Computed values

Crystal & Symmetry & Case & Theory & Result & expt. \\
\hline
Hg$_2$Mg$_3$ZnS$_4$Se$_2$ & Pm & - & hybrid DFT (HSE06) & maximum zone-centre vibrational frequency of the computational cell 343.0 cm^-1; excess enthalpy over a mechanical mixture of R3m HgZn$_2$S$_2$Se and R3m HgMg$_2$S$_2$Se 3.577 meV per atom & - \\
Mg4ZrSnO8 & P2/m & - & r²SCAN+D3(BJ) & maximum zone-centre vibrational frequency of the computational cell 727.7 cm^-1; excess enthalpy over a mechanical mixture of Pbam Mg$_2$ZrO$_4$ and Pbam Mg$_2$SnO$_4$ 0.630 meV per atom & - \\
manganous oxide & Cmc2$_1$ & -3% biaxial strain in the (001) plane, other dimensions held & DFT (r2SCAN) & maximum zone-centre vibrational frequency of the computational cell 549.2 cm^-1; maximum local spin moment 3.981 μB; strain-induced change in total energy 17.97 meV per atom; average in-plane stress (σ$_{xx}$ + σ$_{yy}$)/2 (tensile > 0) -7.806 GPa & unstrained MnO (Fm-3m): ordered moment 5 μB (for Mn, neutron diffraction) \\
Co2Si3Ge & Pn-3m & - & DFT (LDA) & maximum zone-centre vibrational frequency of the computational cell 365.2 cm^-1; excess enthalpy over a mechanical mixture of Fm$\bar{3}$m CoSi$_2$ and Fm$\bar{3}$m CoGe$_2$ 31.53 meV per atom & - \\
ordered Mg$_{1.75}$Zn$_{0.25}$Ge & P$\bar{4}$3m & - & DFT (r2SCAN) & maximum zone-centre vibrational frequency of the computational cell 336.0 cm^-1 & - \\
LaYTe$_2$F$_2$ & P2/m & - & CAM-B3LYP+SOC & maximum zone-centre vibrational frequency of the computational cell 412.1 cm^-1 & - \\
RbCdIrI$_2$Br$_2$Cl$_2$ & P1 & - & DFT (r2SCAN) & maximum zone-centre vibrational frequency of the computational cell 309.6 cm^-1; excess enthalpy over a mechanical mixture of C2 RbCdIrBr$_4$Cl$_2$ and C2 RbCdIrI$_4$Cl$_2$ -5.404 meV per atom & - \\
NaCl-type yttrium monosulphide & - & - & DFT (r2SCAN) & maximum zone-centre vibrational frequency of the computational cell 295.8 cm^-1; isotropic Poisson ratio (VRH) 0.295; longitudinal acoustic velocity (polycrystalline average) 5.870 km s⁻¹; speed of sound (shear waves, polycrystal) 3.162 km s⁻¹; Debye characteristic temperature from elastic data 380.6 K & Poisson's ratio 0.284 (single crystal, isotropic average of ultrasonic single-crystal elastic constants), longitudinal speed of sound 5.794 km/s (single crystal, isotropic average of ultrasonic single-crystal elastic constants), transverse speed of sound 3181 m/s (NaCl type, polycrystal), Debye temperature 358 K (single crystal, calorimetric, low-temperature specific heat) \\
SrOs$_2$O$_6$ & P$\bar{3}$1m & - & DFT (r2SCAN) & maximum zone-centre vibrational frequency of the computational cell 671.1 cm^-1 & - \\
CsRb$_3$C$_4$N$_4$ & Fmm2 & - & DFT (r2SCAN) & maximum zone-centre vibrational frequency of the computational cell 2138 cm^-1; excess enthalpy over a mechanical mixture of Pmmn RbCN and Pmmn CsCN 1.964 meV per atom & - \\
Na$_2$H$_4$O$_2$BrI & Pmm2 & - & r²SCAN+D3(BJ)-ATM & maximum zone-centre vibrational frequency of the computational cell 3605 cm^-1 & - \\
RbCdYCl$_6$ & P312 & - & hybrid DFT (HSE06) & maximum zone-centre vibrational frequency of the computational cell 256.8 cm^-1 & - \\
YScV$_2$O$_8$ & I$\bar{4}$ & - & r²SCAN+D3(BJ) & maximum zone-centre vibrational frequency of the computational cell 846.9 cm^-1; excess enthalpy over a mechanical mixture of I41/a ScVO$_4$ and I41/a YVO$_4$ 13.22 meV per atom & - \\
SrInSnH & P3m1 & - & PET-OMat-S (machine-learned potential) & maximum zone-centre vibrational frequency of the computational cell 1103 cm^-1 & - \\
TlIn$_4$IBr$_4$ & Imm2 & - & DFT (r2SCAN) & maximum zone-centre vibrational frequency of the computational cell 100.6 cm^-1; excess enthalpy over a mechanical mixture of Immm TlIn$_4$I$_5$ and Immm TlIn$_4$Br$_5$ 3.962 meV per atom & - \\
PbGe$_2$STe$_2$ & Cm & - & DFT (r2SCAN) & maximum zone-centre vibrational frequency of the computational cell 213.0 cm^-1 & - \\